Simulation summary

Within r²SCAN, orthorhombic intermetallic Rh7Ni5 in Pmm2 is found to have a density of states within about 0.4 eV of the Fermi level of 1.206 states/eV per atom, a spin polarisation near the Fermi level of -21.61 % and a largest spin moment on one atom of 0.965 μB.
monoclinic VSeS in Pm was studied in vdW-DF, where its density of states within about 0.4 eV of the Fermi level equals 0.531 states/eV per atom, its spin polarisation near the Fermi level equals -6.88 % and its largest spin moment on one atom equals 0.850 μB.
monoclinic zirconium tantalum carbide (ZrTa6C7) in C2/m was studied in SCAN, where its density of states within about 0.4 eV of the Fermi level equals 0.284 states/eV per atom.
Within PBEsol, orthorhombic intermetallic AuCu5 in Pmmn is found to have a density of states within about 0.4 eV of the Fermi level of 0.301 states/eV per atom.
monoclinic Co2CuFeLa4Ge8 in Cm (under 2.5 GPa pressure) was studied in PBEsol, where its density of states within about 0.4 eV of the Fermi level equals 0.575 states/eV per atom.
Mn2Ir5Rh5 in Pmmm (+1.5% shear strain between [010] and [100]) was studied in r²SCAN, where its density of states within about 0.4 eV of the Fermi level equals 0.951 states/eV per atom, its spin polarisation near the Fermi level equals 26.38 % and its largest spin moment on one atom equals 3.464 μB.
Within LDA, MnCu4In in F-43m (spins up-up-down-down) is found to have a density of states within about 0.4 eV of the Fermi level of 0.489 states/eV per atom and a largest spin moment on one atom of 3.519 μB. Experiment gives MnCu4In (P63mc) an ordered moment of 4.5 μB (for Mn, at 22 K, by neutron diffraction).
rhombohedral SnGeSeTe in R-3m (25% unlike-species pairs, R-3m ordering) was studied in PBEsol, where its density of states within about 0.4 eV of the Fermi level equals 0.109 states/eV per atom.
Within WC, monoclinic intermetallic TaNb2Ru8Co in Cm (ε_biax = -1.5% in the (001) plane) is found to have a density of states within about 0.4 eV of the Fermi level of 1.127 states/eV per atom.
rhombohedral Cr2MnGeS6 in R3 (75% unlike-species pairs, R3 ordering) was studied in r²SCAN, where its density of states within about 0.4 eV of the Fermi level equals 0.289 states/eV per atom, its spin polarisation near the Fermi level equals 29.53 %, its largest spin moment on one atom equals 4.205 μB and its energy relative to the R3 order with 100% unlike pairs equals 1.069 meV/atom.
Within LDA, trigonal hafnium tungsten selenide (HfW4Se10) in P-3m1 is found to have a density of states within about 0.4 eV of the Fermi level of 0.461 states/eV per atom.
Within SG4, Pt3AuPd2Cu6 in I4mm (-1.5% biaxial strain in the (100) plane) (remark: doubtful: the average over energy may be far from the value at the Fermi level itself, and can even change the other way) is found to have a density of states within about 0.4 eV of the Fermi level of 0.817 states/eV per atom.
Within WC, trigonal intermetallic PtAg3Au3In5 in P3m1 is found to have a density of states within about 0.4 eV of the Fermi level of 0.394 states/eV per atom.
Within r²SCAN, tetragonal strontium magnesium iridium silicide (SrMg2Ir4Si4) in I-42m (ε_[100] = -3%, uniaxial) is found to have a density of states within about 0.4 eV of the Fermi level of 0.368 states/eV per atom, an energy relative to the unstrained cell of 9.525 meV/atom and a uniaxial stress, positive in tension of -5.723 GPa.
hexagonal lutetium oxide (Lu3O8) in P-62m (in the unit cell of U3O8) was studied in TASK, where its density of states within about 0.4 eV of the Fermi level equals 1.636 states/eV per atom.
Within PBEsol, trigonal lutetium scandium telluride (LuScTe2) in P-3m1 is found to have a density of states within about 0.4 eV of the Fermi level of 0.521 states/eV per atom.
trigonal hafnium aluminum nitride (Hf10Al6N) in P-31m (in the unit cell of Hf10Ga6N) was studied in PBEsol, where its density of states within about 0.4 eV of the Fermi level equals 0.744 states/eV per atom.
trigonal vanadium zirconium sulfide (V4ZrS10) in P-3m1 was studied in rev-vdW-DF2, where its density of states within about 0.4 eV of the Fermi level equals 0.602 states/eV per atom, its spin polarisation near the Fermi level equals 17.65 % and its largest spin moment on one atom equals 0.698 μB.
Na2Fe2OSe2 in I4/mmm (spins up-up-down-down) was studied in GAM, where its density of states within about 0.4 eV of the Fermi level equals 0.397 states/eV per atom, its largest spin moment on one atom equals 3.440 μB and its energy relative to the parallel start equals -2.872 meV per Fe atom. Measurements on Na2Fe2OSe2 (I4/mmm) find an ordered moment of 3 μB (powder, for Fe, 57Fe Mössbauer hyperfine field extrapolated to 0 K).
Within PBEsol, orthorhombic Rh2La2SiGeN2 in Imma (under 2.5 GPa pressure) is found to have a density of states within about 0.4 eV of the Fermi level of 0.371 states/eV per atom.
Within vdW-DF-C09, orthorhombic intermetallic CoAlPb in Pnma is found to have a density of states within about 0.4 eV of the Fermi level of 0.648 states/eV per atom.
TaMn2In in P4/mmm (spins ferromagnetic) was studied in WC, where its density of states within about 0.4 eV of the Fermi level equals 0.926 states/eV per atom, its spin polarisation near the Fermi level equals -37.39 % and its largest spin moment on one atom equals 1.392 μB.
Within SCAN, monoclinic niobium ruthenium oxide (NbRu3O8) in C2/m (under 5 GPa pressure) is found to have a density of states within about 0.4 eV of the Fermi level of 0.612 states/eV per atom.
AgAuIn4 in Pmma was studied in r²SCAN, where its density of states within about 0.4 eV of the Fermi level equals 0.320 states/eV per atom.
trigonal Nb2WS2Se2Te2 in P3m1 was studied in r²SCAN, where its density of states within about 0.4 eV of the Fermi level equals 0.580 states/eV per atom.
cubic InFe7CN in F-43m was studied in SCAN+rVV10, where its density of states within about 0.4 eV of the Fermi level equals 0.685 states/eV per atom, its spin polarisation near the Fermi level equals -55.83 % and its largest spin moment on one atom equals 3.147 μB.
tetragonal erbium platinum antimonide (ErPtSb) in P4_2/mmc was studied in MS-PBEl, where its density of states within about 0.4 eV of the Fermi level equals 1.332 states/eV per atom, its spin polarisation near the Fermi level equals -68.93 % and its largest spin moment on one atom equals 2.540 μB.
cubic intermetallic Ag12In3Bi in Im-3m (ε_[001] = -3.6%, uniaxial) was studied in LDA (remark: doubtful: the k-mesh, or the interpolation on it, may be too coarse), where its density of states within about 0.4 eV of the Fermi level equals 0.311 states/eV per atom.
orthorhombic intermetallic TaNb3Au8 in Immm was studied in r2SCAN+SOC, where its density of states within about 0.4 eV of the Fermi level equals 0.324 states/eV per atom.
Within PBEsol+SOC, monoclinic nickel vanadium sulfide (NiV2S4) in C2/m is found to have a density of states within about 0.4 eV of the Fermi level of 0.684 states/eV per atom.
Within vdW-DF2, orthorhombic hafnium nickel silicide (Hf2NiSi3) in Fmmm is found to have a density of states within about 0.4 eV of the Fermi level of 0.295 states/eV per atom.
Within rVV10, VSnPtSe6 in Cm (spins alternating (010) planes) is found to have a density of states within about 0.4 eV of the Fermi level of 0.535 states/eV per atom, a largest spin moment on one atom of 1.329 μB and an energy relative to the ferromagnetic start of 10.54 meV per V atom.